Simulation summary

Within HSE06+D3, tetragonal copper tantalum nitride (I-42d) is found to have a calculated band gap Eg of 1.16 eV. Experimentally, CuTaN2 (R-3m) has an optical gap of 1.5 eV (powder, diffuse reflectance).
Within r2SCAN, orthorhombic AcAlP2 (Pnma) is found to have a r2SCAN electronic dielectric constant of 10.86.
cubic La6Pd16Al7 (Fm-3m) was studied in r2SCAN (remark: the magnetic order is undecided), where its magnetic moment equals 0.04 Bohr magnetons per atom.
Within r2SCAN+U, Ba2TiO4 (P21/c) is found to have a magnetic moment of 0.00 Bohr magnetons per atom.
monoclinic Hf3Ge7TcSiF32 (Pm) was studied in r2SCAN+rVV10 (remark: the magnetic order is undecided), where its magnetic moment equals 0.11 Bohr magnetons per atom.
Within the study of doping limits (r2SCAN, against HSE06's band edges), hexagonal Y2Mg3N4 (P63/mmc) is found to have a p-type doping limit relative to the valence band maximum of 0.66 eV, an n-type doping limit below the CBM of -0.36 eV and a higher of the two doping limits, each measured into the gap from its band edge of 0.66 eV.
the cubic Ca3B2N4 (100) surface (Pm-3m) was studied in r2SCAN+rVV10 (remark: may be polar), where its γ_surf equals 1.45 J/m^2.
Within r2SCAN, hexagonal NaTlF4 (P63mc) is found to have a calculated direct gap Eg^dir of 3.67 eV and a bandgap calculated with spin–orbit coupling (SOC) of 3.19 eV.
hexagonal carborundum (P-6m2) was studied in HSE06, where its volume equals 10.4 A^3/atom. When SiC (24-layer polytype, R3m) is measured, the volume is 10.37 Å³/atom (diffraction).
monoclinic PbZn(BO3)2 (P21/c) was studied in r2SCAN+rVV10, where its shear modulus μ equals 65 GPa and its Young's modulus E equals 170 GPa.
Within the study of a defect (r2SCAN+rVV10, against HSE06's band edges), H_{i} in tetragonal AgAu2NbTe4 (P-42m) is found to have a defect formation energy (DFE) with EF at the center of the band gap, under defect-favoring growth conditions of 1.49 eV.
Within r2SCAN+rVV10, Sr2C3 (C2/m) is found to have a formation energy of -0.19 eV/atom.
tetragonal Nb2Bi2O (I4/mmm) was studied in r2SCAN+rVV10, where its theoretical density equals 8.75 g/cm3, its E_compound − E_competing phases equals 181 meV atom⁻¹, its cohesive energy equals 5.05 eV/atom and its electronic DOS g(EF) equals 0.49 per eV per atom.
Within r2SCAN, monoclinic Sc5Zr7Ni8Cu4Sn12 (Pm) is found to have a K0 of 115 GPa.
Within r2SCAN+rVV10, tetragonal Sr2Sb (I4/mmm) is found to have a magnetic moment of 0.00 Bohr magnetons per atom.
Within r2SCAN, monoclinic Cu6Au3Ge (P21/m) is found to have a shear modulus μ of 26 GPa and a Young's modulus E of 74 GPa.